First-principles data

Compound, Symmetry, System, Functional, Remark, Result, measured
HfSiO4, "F-43m, #216", -1.5% equibiaxial strain in (001), PBE, -, volume per atom 23.2 Å^3/atom, unstrained HfSiO4 (I41/amd): volume = 10.73 Å³/atom (diffraction)
rutile (TiO2), -, -, rSCAN, -, volume per atom 10.4 Å^3/atom, volume = 10.39 Å³/atom (diffraction)
TiPbO3, "Pm-3m, #221", under 20 GPa pressure, PBE, -, unit-cell parameter a 3.844 angstrom; theoretical density 8.857 g/cc; mean nearest-neighbor separation 2.081 angstrom; Ti-site bond length averaged over the 6 nearest neighbours 1.922 angstrom, "TiPbO3 (P4mm) at ambient pressure: density = 7.9 g/cm³ (single crystal); TiPbO3 (cubic, Pm-3m) at ambient pressure: a = 3.97 Å"
ZnMg2O3, "I4/mmm, #139", -0.8% strain applied along the [100] axis, LDA, without LO-TO splitting, highest Γ-point phonon frequency 572 cm^-1, -
zinc-blende CdS, -, -, r²SCAN, -, volume per atom 25.5 Å^3/atom, volume = 24.81 Å³/atom (diffraction)
GeBi2Te4, -, "free-standing 2D crystal, in-plane εxx = εyy = +3%", HSE06, "doubtful: the step to a band edge, which was taken from another method's bands, may not hold here", ionization energy 5.03 eV, -
Hf2SSe3, -, sheet, PBE, -, lowest zone-centre optic mode frequency (negative when imaginary) 31.27 cm^-1, -
ZrGeO4, Cmmm, -, rigid-ion Morse (force field), -, volume per atom 11.1 Å^3/atom, ZrGeO4 (I41/a): volume = 10.41 Å³/atom (diffraction)
Mo3WS3Te5, "Cm, #8", -, rVV10, -, volume per atom 23.6 Å^3/atom, -
ScB4N5, "R3m, #160", -, r²SCAN, -, average electron effective mass 2.76 m_0, -
PdAuSn8, C222, -0.75% biaxial strain in the (001) plane, PBEsol, doubtful, "near-Fermi-level density of states (DOS, window half-width ≈ 0.2 eV) 0.429 states/eV per atom; strain-induced change in total energy 0.986 meV/atom", -
FeLiSi2, "Cmcm, #63", -, LDA, -, "near-Fermi-level density of states (DOS, window half-width ≈ 0.2 eV) 0.548 states/eV per atom", -
HfGeO4, Pmn21, -, PBEsol, -, theoretical density 8.015 g/cc; mean nearest-neighbor separation 1.940 angstrom; unit-cell parameter a 3.069 angstrom; b-axis length 9.252 angstrom; c lattice constant 4.598 angstrom; Hf-site bond length averaged over the 6 nearest neighbours 2.056 angstrom, -
AgCrS2, R-3m, -, PBEsol, -, volume per atom 18.5 Å^3/atom, "AgCrS2 (R3m): volume = 17.93 Å³/atom (4 K, diffraction)"
AlIn2Sc3N6, "C2/m, #12", -0.8% equibiaxial strain in (001), PBEsol, -, calculated band-gap energy 1.06 eV, -
HfZrSrBaO6, "Pmmm, #47", -, LDA, -, theoretical density 7.047 g/cc; mean nearest-neighbor separation 2.220 angstrom; unit-cell parameter a 4.111 angstrom; b-axis length 5.817 angstrom; c lattice constant 5.820 angstrom; Hf-site bond length averaged over the 6 nearest neighbours 2.049 angstrom, -
Cu3LiSi2, "P-3m1, #164", -, PET-MAD-S 1.6 (machine-learned potential), -, ΔEf 0.17 eV per atom, -
GaAlN2, Cm, +2.4% biaxial strain in the (001) plane, PBE, -, maximum distance from N to its first-shell neighbors 2.003 angstrom; lattice strain Δd/d0 of the (001) planes -1.659 %, -
Y2AgO4, I4/mmm, at 16 GPa, r²SCAN, -, calculated band-gap energy 0.00 eV, -
InC, "Fm-3m, #225", -, PBEsol, -, "near-Fermi-level density of states (DOS, window half-width ≈ 0.2 eV) 0.506 states/eV per atom; mean carrier speed at the Fermi energy 7.995 10⁵ m/s; Hill shear modulus 64.70 GPa; VRH Young's modulus 168.8 GPa; c11 248.1 GPa; c12 92.09 GPa", -
TiZrSe4, -, free-standing 2D crystal, PBE+SOC, -, D(EF) 0.103 states/eV per atom, -
half-Heusler ZnLiN, -, -0.8% equibiaxial strain in (110), PBEsol, -, lowest zone-centre optic mode frequency (negative when imaginary) 339.5 cm^-1, -
ZnCdS2, "P3m1, #156", -, r²SCAN, -, lowest zone-centre optic mode frequency (negative when imaginary) 29.01 cm^-1; average ε∞ 5.486; polarization-averaged long-wavelength refractive index 2.342, -
WCu, "P4/mmm, #123", -, r²SCAN, without LO-TO splitting, highest Γ-point phonon frequency 246 cm^-1, -
ZrHf2SiO8, "I-4m2, #119", "+1.5% biaxial strain parallel to (001), zero out-of-plane strain", PBEsol, doubtful, maximum distance from O to its first-shell neighbors 2.084 angstrom, -
Mo3Nb3C4, "P4mm, #99", +0.8% equibiaxial strain in (001), MACE-MPA-0 (machine-learned potential), -, strain-induced change in total energy 2.767 meV/atom; mean in-plane normal stress in the tension-positive convention 4.413 GPa, -
MoWS2Se2, "Cm, #8", -, r2SCAN+D3(BJ), -, low-frequency dielectric constant 12.2, -
NiCu2, I4/mmm, on the lattice of PtCu2, r²SCAN, doubtful, "near-Fermi-level density of states (DOS, window half-width ≈ 0.2 eV) 0.599 states/eV per atom", -
SnSi5C6, "Cm, #8", -1.2% equibiaxial strain in (001), r²SCAN, -, average electron effective mass 0.37 m_0, -
Na, Im-3m, -, optB88-vdW, -, volume per atom 36.3 Å^3/atom, "volume = 39.49 Å³/atom (293 K, diffraction)"
NbSeTe, "P-6m2, #187", "+2.25% shear, axes [11-20] and [0001]", PBE+D3(BJ), -, "near-Fermi-level density of states (DOS, window half-width ≈ 0.2 eV) 1.067 states/eV per atom; strain-induced change in total energy 0.378 meV/atom; τ 0.241 GPa", -
Zn4Sb2S, "P4/mmm, #123", -, PET-MAD-S 1.6 (machine-learned potential), -, Hill shear modulus 24.49 GPa; VRH Young's modulus 64.83 GPa; c11 107.8 GPa; c12 34.95 GPa; c13 34.52 GPa; c33 129.0 GPa, -